Ca3Fe2Zr2SiO12 [I41/acd] by r2SCAN+U → theoretical direct band gap 3.26 eV, theoretical E_gap with SO coupling 3.26 eV
Sr2TaN3 [C2/c] by HSE06 → theoretical direct band gap 3.56 eV, theoretical E_gap with SO coupling 3.51 eV
Sr2GeSe4 [Pnma] by HSE06 → theoretical direct band gap 2.91 eV, theoretical E_gap with SO coupling 2.86 eV [experimental value: Sr2GeSe4 (Ama2): band gap = 2.0 eV (optical)]
Cu3AsS4 [P-43m] by HSE06 → theoretical direct band gap 1.18 eV, theoretical E_gap with SO coupling 1.14 eV [experimental value: Cu3AsS4 (Pmn21): smallest direct gap = 1.44 eV (optical and photocurrent spectra); Cu3AsS4 (phase not stated): band gap = 1.24 eV (298 K)]
HgCdTe2 [I-42d] by r2SCAN+rVV10 → theoretical direct band gap 0.34 eV
Mg3BeSe4 [I-42m] by HSE06 → theoretical direct band gap 3.79 eV, theoretical E_gap with SO coupling 3.65 eV
MgBeSi2P4 [I-4] by r2SCAN+rVV10 → theoretical direct band gap 1.52 eV
hafnium oxysulfide [P213] by HSE06 → theoretical direct band gap 4.78 eV